DFT results

formula, space group, case, experiment, method, result
Ta4Ir5P5, I-4, at 2 GPa, -, PBEsol, calculated E_g^dir 0.947 eV
Cs2HgSe2, C2/m, -, "Cs2HgSe2 (Pbam): band gap = 2.9 eV (powder, diffuse reflectance)", HSEsol, calculated E_g^dir 2.562 eV
Sr2SiGeH12, R-3m, -1.2% biaxial strain in the (0001) plane, -, HSE06, calculated E_g^dir 3.397 eV; harmonic average of the effective mass of holes over crystal directions 0.739 m0; ΔE vs. the undeformed cell 1.023 meV/atom; direction-averaged in-plane stress σ_ip (positive for tension) -1.174 GPa
36H-SiC, P3m1, -, "SiC (cubic, F-43m): smallest direct gap = 6.0 eV (300 K)", SG4, calculated E_g^dir 2.744 eV